First-principles data

lithium molybdenum aluminum boride LiMo₂Al₂B₂ (Cmmm, no. 65) / DFT (r2SCAN) / net moment 0.00 μB per atom
orthorhombic perovskite lanthanum gallate / hybrid DFT (HSE06) / calculated band gap 5.45 eV [experiment: band gap 4.4 eV]